formula & space group & system & measured & method & volume [Å³/atom] \\
\hline
ordered Mg0.5Cd0.5As2 & P2221, #17 & periodic 2/2 multilayer & - & GGA-PBEsol & 24 \\
SrBi2O6 & P-31m, #162 & - & volume = 15.77 Å³/atom (diffraction) & GGA-PBEsol & 16 \\
Hf6PtAl2 & P-62m & -1% biaxial strain in the (11-20) plane & - & HISS & 20 \\
Hg2Cd3SSe4 & Imm2, #44 & - & - & r2SCANh & 28 \\
Sr2Ag2PAs & Amm2, #38 & - & - & GGA-PBEsol & 23 \\
MgHgTe2 & P-4m2 & -1% biaxial strain in the (001) plane & - & r2SCAN meta-GGA & 34 \\
Ti2Al & P-62m, #189 & - & - & DFT-LDA & 16 \\
Hf3Ti6CN2 & C2/m, #12 & - & - & r2SCAN+D3(BJ)-ATM+SOC & 15 \\
Li3H3P2 & Pm & - & - & GGA-PBEsol & 14 \\
MoSi2-type Ti2Pd & I4/mmm & - & volume = 16.00 Å³/atom (diffraction) & HSE06 hybrid DFT & 16 \\
Co2PdSn4 & R-3m, #166 & - & - & r2SCAN-L & 19 \\
Ca4La4IrRu & I4/mmm, #139 & under biaxial strain of -1% in the (001) plane & - & PET-OMat-S (machine-learned potential) & 36 \\